Al4P3As (No. 160), -1.5% equibiaxial strain in (0001), other strain components zero / RS-DDH / theoretical lowest direct band-gap energy E_dir: 3.010 eV
CsMgAgO2 (Cmme) / DFT-LDA / theoretical lowest direct band-gap energy E_dir: 1.336 eV
Au2BrI (No. 113), uniaxial strain ε = +1% along [110] / r2SCAN+D3(BJ) / theoretical lowest direct band-gap energy E_dir: 1.902 eV
PbPtS3Se (No. 12) / revM11 / theoretical lowest direct band-gap energy E_dir: 4.603 eV
HgCdSe2 (No. 26) / HSE06 hybrid DFT / theoretical lowest direct band-gap energy E_dir: 0.702 eV
tin carbide (SnC) (No. 136), uniaxial strain ε = +1% along [001] / r2SCANh / theoretical lowest direct band-gap energy E_dir: 1.730 eV
ZrPt2S2Se4 (No. 12) / r2SCANh / theoretical lowest direct band-gap energy E_dir: 1.418 eV
β′-molybdenum trioxide, under biaxial strain of +2% in the (001) plane / DFT-LDA / theoretical lowest direct band-gap energy E_dir: 1.103 eV [experimental value: MoO3 (orthorhombic alpha-MoO3, Pnma): smallest direct gap = 3.2 eV (nanostructure, diffuse reflectance spectroscopy)]
InAl2N3 (No. 156), under biaxial strain of +1.5% in the (10-10) plane / HISS / theoretical lowest direct band-gap energy E_dir: 2.679 eV
LaYMo2N6 (Pm), -2.4% uniaxial strain along [001] / M06-HF / theoretical lowest direct band-gap energy E_dir: 7.993 eV
SrWS4 (No. 88), at the lattice parameters of CaWS4 / r2SCAN meta-GGA / theoretical lowest direct band-gap energy E_dir: 1.376 eV
LiAuF4 (I4/mcm) / r2SCAN+D3(BJ) / theoretical lowest direct band-gap energy E_dir: 2.347 eV
Mg4CdZnO6 (No. 164) / mBJ / theoretical lowest direct band-gap energy E_dir: 3.703 eV
tellurium (Te) (No. 152), ε = +1% along [0001], all other strain components zero / QSGW / theoretical lowest direct band-gap energy E_dir: 1.158 eV [experimental value: unstrained Te (hexagonal, P3121): band gap = 0.33 eV]
aluminum thiophosphate (AlPS4) (No. 82) / M11 / theoretical lowest direct band-gap energy E_dir: 8.609 eV
Cu2GaAlSe4 (No. 82), +5.4% [110]/[001] shear strain / DD-r2SCANH / theoretical lowest direct band-gap energy E_dir: 1.729 eV